DFT results

cubic ScPb₂TaO₆ / MACE-MPA-0 (machine-learned potential) / volume 13.9 Å³/atom
L12 Au₃Ni, under 8 GPa / EAM (force field) / lowest optical phonon at the zone centre (negative if imaginary) 91.39 cm⁻¹
ordered Ge₀.₇₅Si₀.₂₅ in P3m1, (0001)-plane biaxial strain: +1.5%, cell clamped out of plane / PET-OMat-S (machine-learned potential) / lowest optical phonon at the zone centre (negative if imaginary) 53.12 cm⁻¹
Li2TaNbO6 in R-3 / r²SCAN / formation energy -2.85 eV/atom
Pb2ZnO3 in P4mm / LDA / volume 16.2 Å³/atom
calcite-type GaBO3 in R-3c, +3% biaxial strain in the (10-10) plane / GGA-PBEsol / volume 9.0 Å³/atom; vs experiment: unstrained GaBO3 (R-3c): volume 8.53 Å³/atom (100 K, diffraction)
Fe2SSe, sheet, +1.5% uniaxial strain along a shortest lattice vector / GGA-PBEsol / lattice constant a 3.669 Å / lattice constant b 7.125 Å / mean distance to the nearest neighbour 2.170 Å / height between the outermost atoms 2.780 Å / longest distance from Fe to its first shell of neighbours 2.581 Å / transverse strain in the plane -0.723 %
ordered Hf₀.₅Ti₀.₅Si in P2₁/m / r²SCAN / density of states within about 0.2 eV of the Fermi level 0.249 states/eV per atom
montroydite (HgO) / LDA (remark: doubtful: it includes the strain energy of another functional's geometry) / formation energy -0.44 eV/atom; vs experiment: formation enthalpy -90.7 kJ/mol (298.15 K, red form)
InF₃ in R3̄c, under 8 GPa / r²SCAN / lattice constant a 4.862 Å / lattice constant c 14.63 Å / density 5.716 g/cm³ / mean distance to the nearest neighbour 2.058 Å / shortest distance from F to its first shell of neighbours 2.058 Å / longest distance from F to its first shell of neighbours 2.058 Å; vs experiment: InF3 (VF3 type, R-3c) at ambient pressure: a = 5.419, c = 14.43 Å; InF3 (hexagonal, R-3c) at ambient pressure: density 4.39 g/cm³ (298 K)
TaCoCu in Cmcm / GGA-PBE / net magnetic moment 0.20 μB/atom
BiTeCl in P6₃mc, ε_biax = +1.6% in the (0001) plane / r2SCAN+D3(BJ) / energy relative to the unstrained cell 2.459 meV/atom / mean in-plane stress, positive in tension 0.862 GPa
Cu₂NiSnS₄ in Fmm2 / WC / calculated band gap 0.00 eV; vs experiment: Cu2NiSnS4 (phase not stated): optical gap 1.35 eV (direct, Cu-rich and Ni-poor film, Tauc plot)
Mg₄SnGeSi₂O₁₂ in P1, (100)-plane biaxial strain: +2%, cell clamped out of plane / LDA (remark: doubtful) / hole mass (harmonic mean over directions) 4.000 m_e
Al₂GeSiO₇ in Cm, ε_biax = -1.5% in the (001) plane / rigid-ion Morse (force field) / volume 10.1 Å³/atom
HfWO₄ in Cmmm / LDA / density of states within about 0.2 eV of the Fermi level 0.715 states/eV per atom
TiMoS₃Te in P3m1 / PBE+D3(BJ) / net magnetic moment 0.05 μB/atom
YP in F4̄3m / PET-MAD-S 1.6 (machine-learned potential) / bulk modulus 58 GPa
TiWO₅ in Pmn2₁, ε_biax = -0.75% in the (100) plane / GGA-PBE / mean electron effective mass 0.70 m_e
KAsGeO in R3m / HSE06@PBE / calculated band gap 1.35 eV
ordered Ge₀.₅Sn₀.₅N in R3̄m / SevenNet-l3i5 (machine-learned potential) / formation energy 0.54 eV/atom
La₂AuCoSb₄ in P4̄m2, ε_biax = +1.5% in the (001) plane / LDA / lattice constant a 4.405 Å / lattice constant c 9.991 Å / density 8.742 g/cm³ / mean distance to the nearest neighbour 2.935 Å / shortest distance from Sb to its first shell of neighbours 2.686 Å / longest distance from Sb to its first shell of neighbours 3.348 Å
AgAlGe2O6 in R-3 / GGA-PBEsol / calculated smallest direct gap 1.968 eV
PbSe, ultrathin sheet, +2% in-plane biaxial strain / PW91 / mean electron effective mass 0.13 m_e
Ge₂COS in Cc / MS2 / hole mass (harmonic mean over directions) 1.613 m_e
Cu8SbAs3 in Amm2, +1% biaxial strain in the (010) plane / r²SCAN / density of states within about 0.4 eV of the Fermi level 0.305 states/eV per atom / energy relative to the unstrained cell 1.500 meV/atom / mean in-plane stress, positive in tension 1.678 GPa
Zr₂CSn MAX phase / GGA-PBEsol / density of states within about 0.2 eV of the Fermi level 0.394 states/eV per atom
CaGeCO in P3m1 / r²SCAN / density 3.420 g/cm³ / mean distance to the nearest neighbour 2.044 Å / lattice constant a 3.695 Å / lattice constant c 5.779 Å / mean distance from the Ca site to its 4 nearest neighbours 2.342 Å
Hf₂ZrTiO₈ in Cm, uniaxial strain ∥ [001]: +3%, transverse dimensions constant / GGA-PBE / calculated smallest direct gap 3.025 eV
ordered Sc₀.₅In₀.₅N in C2/m, ε_biax = -1% in the (001) plane / PET-MAD-S 1.6 (machine-learned potential) / volume 11.8 Å³/atom
YAlN₂ in R3̄m / GGA-PBEsol (remark: doubtful) / mean electronic relative permittivity 9.365 / long-wavelength refractive index (mean over directions) 3.060
In₃Ga₂AlP₆ in Cm / PET-MAD-S 1.6+D3(BJ) (machine-learned potential) / volume 22.6 Å³/atom